Computed values

Within LDA, BaLaAuS₃ in Cmcm (remark: doubtful: it includes the strain energy of another functional's geometry) is found to have a ΔEf of -1.76 eV/atom.

Within rVV10, Mg₂In₂S₂Se₃ in P-3m1 is found to have a ΔEf of -0.94 eV/atom.

Mg₃ZnO₄ in I4/mmm was studied in rSCAN (remark: doubtful: it includes the strain energy of another functional's geometry), where its ΔEf equals -2.69 eV/atom.

NbGaBr₆ in R-3 was studied in PBEsol (remark: without LO-TO splitting), where its maximum zone-center phonon frequency (no LO-TO splitting) equals 205 cm^-1.

Within r²SCAN, KClF in I4/mmm is found to have a ΔEf of -2.03 eV/atom.

BaAs₃ in C2/m (+1.6% equibiaxial strain in (001), other strain components zero) was studied in r²SCAN, where its DOS within ~0.2 eV of EF equals 0.042 states/eV per atom, its elastic strain energy equals 4.281 meV/atom and its mean in-plane stress (negative in compression) equals 1.490 GPa.

Within r²SCAN, hexagonal MoP is found to have a Debye temperature derived from elastic moduli of 607.3 K. Experimentally, MoP (P-6m2) has a Debye temperature of 573 K (hexagonal WC-type, single crystal, calorimetric, specific heat).

Within HSEsol, Sn₇Si in R3m is found to have a theoretical electronic band gap of 0.00 eV.

Within MACE-MPA-0 (machine-learned potential), Al₄PAsSb₂ in I-42m is found to have a ΔEf of -0.31 eV/atom.

In5P2As3 in Cm (at 3 GPa) was studied in r²SCAN (remark: without LO-TO splitting), where its maximum zone-center phonon frequency (no LO-TO splitting) equals 338 cm^-1.

Cu₂SnBr₆ in R-3 was studied in r2SCAN+D3(BJ), where its me* equals 0.23 m0.

Within HSE06, WCoGe in P63mc is found to have a theoretical electronic band gap of 0.00 eV.

HgZn₃Se₂Te₂ in R3m (+2% strain applied along the [1-100] axis) was studied in Stillinger-Weber (force field), where its lowest zone-centre optic mode frequency (negative when imaginary) equals 37.17 cm^-1.

Li₂BaGeO₄ in I-42m was studied in SevenNet-l3i5 (machine-learned potential), where its compression modulus equals 74 GPa.

HgZnSe₂ in I-42d was studied in PET-OMAD-S (machine-learned potential), where its ΔEf equals -0.43 eV/atom.

Within r²SCAN, MnGa₂SO₃ in P1 (remark: not the ground state; doubtful: two programs disagree under PBEsol) is found to have a maximum spin magnetic moment on a single atom of 4.218 μB.

PbHg₂MgTeS₃ in P1 was studied in r²SCAN (remark: doubtful: the cell and its end members may not have kept one structure), where its ΔH_mix relative to PbHg₂MgTe₄ (I-4) and PbHg₂MgS₄ (I-4) equals -16.92 meV/atom.

Within PBEsol, Ruddlesden-Popper Ba₂ZrO₄ (pressure: 3 GPa) is found to have a theoretical direct band gap of 3.142 eV.

GdSnC in P4/nmm (keeping the GdSnO lattice) was studied in PBEsol+SOC, where its DOS within ~0.2 eV of EF equals 0.656 states/eV per atom, its maximum spin magnetic moment on a single atom equals 6.655 μB and its largest single-atom μ_orb (magnitude) equals 0.016 μB.

CdIn₂GeO₆ in R3 was studied in MACE-MPA-0 (machine-learned potential), where its ΔEf equals -1.63 eV/atom.

Within N12, Ti₂CO in R3m is found to have a theoretical electronic band gap of 0.00 eV.

Within r2SCAN+D3(BJ), HfTeSe in C2/m is found to have an average volume per atom of 28.3 Å³/atom.

YLuCu₂Te₄ in P2/m was studied in optB88-vdW (remark: without LO-TO splitting), where its maximum zone-center phonon frequency (no LO-TO splitting) equals 179 cm^-1.

BiNO₂F₆ in Cmmm (pressure: 3 GPa) was studied in r2SCAN+D3(BJ), where its average volume per atom equals 12.5 Å³/atom.